crystal  space group  case  experiment  theory  remark  atomic volume [A^3/atom]
CaSO4  F-43m, No. 216  +1% uniaxial deformation along [001]  unstrained CaSO4 (Cmcm): volume 12.72 Å³/atom (diffraction)  PBE+D3(BJ)  -  25.5
Na3AuO  Pm-3m, No. 221  -  -  SevenNet-0 (machine-learned potential)  -  20.0
Be3ZnS2Se2  P3m1, No. 156  -  -  DFT-PBEsol  -  16.8
Ga2Al2GeO8  C2/m  -  -  MACE-MPA-0+D3(BJ) (machine-learned potential)  -  10.7
LiLaMo2O8  I-4, No. 82  at 8 GPa  -  LAK  -  12.5
PtNi3Si4  Pm  +1% biaxial strain in the (001) plane  -  MACE-MPA-0 (machine-learned potential)  -  13.1
CdTe  -  -  volume 34.01 Å³/atom (diffraction)  PET-MAD-S 1.6 (machine-learned potential)  -  35.2
WMo3S8  Imm2, No. 44  -1.5% isotropic strain within the (010) plane  -  GFN1-xTB (tight binding)  doubtful: it relaxed to a cell whose proportions differ from the given one's by over 8%  17.1
Mo5Ge3  I4/mcm, No. 140  -  -  DFT-PBE  -  15.2
Fe2CoNi  Fm-3m, No. 225  at 6 GPa  -  EAM (force field)  -  11.1
TaVCN  R3m, No. 160  -  -  DFT-PBE  -  10.0
rock-salt LaAs  Fm-3m  +1.5% biaxial strain in the (001) plane  unstrained LaAs (Fm-3m): volume 29.09 Å³/atom (diffraction)  SevenNet-l3i5 (machine-learned potential)  -  30.3
Au2O3  Fdd2, No. 43  -  volume 12.95 Å³/atom (diffraction)  DFT-r2SCAN  -  13.2
C15 ZrFe2  Fd-3m  -  volume 14.83 Å³/atom (diffraction)  SevenNet-0 (machine-learned potential)  -  14.6
V2Se5  I4/mmm, No. 139  -  -  DFT-PBEsol  -  33.5
AgAsSe2  R-3m  at 1 GPa  AgAsSe2 (R-3m) at ambient pressure: volume 22.54 Å³/atom (diffraction)  DFT-PBEsol  -  20.3
ZnSO4  F-43m  -  ZnSO4 (Pnma): volume 11.48 Å³/atom (diffraction)  DFT (LDA)  -  19.2
ZnMn2Se4  Fd-3m, No. 227  +1% uniaxial deformation along [001]  -  SevenNet-l3i5 (machine-learned potential)  -  21.9
Mg4Se3Te  Cm  +1.5% biaxial strain in the (001) plane  -  PET-MAD-S 1.6 (machine-learned potential)  -  28.5
4H-SiC  P6_3mc, No. 186  -  SiC (51-layer polytype, R3m): volume 10.34 Å³/atom (diffraction)  DFT-PBE  -  10.6
cubic CaZrO3  Pm-3m  -  volume 12.99 Å³/atom (diffraction)  optB88-vdW  -  14.2
trigonal Te  -  -  volume 33.77 Å³/atom (diffraction)  r²SCAN+rVV10+SOC  -  34.4
SnSi7C8  P3m1, No. 156  -3% uniaxial deformation along [0001]  -  PBE+D3  -  10.8
layered LiCoO2  R-3m, No. 166  -  volume 8.06 Å³/atom (diffraction)  DFT-PBE  -  8.2
calcite-type InBO3  -  -  volume 10.36 Å³/atom (296 K, diffraction)  DFT-r2SCAN  -  10.5
PdAuAgBi  R-3m, No. 166  at 5 GPa  -  DFT-PBE  -  18.9
Sc3AlN4  Pm-3m  -  -  DFT-PBE  -  10.9
AgPtCu2Al8  C222, No. 21  -  -  MACE-MPA-0 (machine-learned potential)  -  16.0
SnScSbS4  I-4m2, No. 119  -  -  PET-OMAD-S (machine-learned potential)  -  22.9
MoGeSi  Cmcm, No. 63  -1% isotropic strain within the (010) plane  -  DFT-PBE  -  14.2
Hf2Ta3WC6  Cm, No. 8  +1% isotropic strain within the (001) plane  -  SevenNet-0 (machine-learned potential)  -  11.6
Ti2MoFe  P2/m, No. 10  -  -  DFT-PBEsol  -  13.9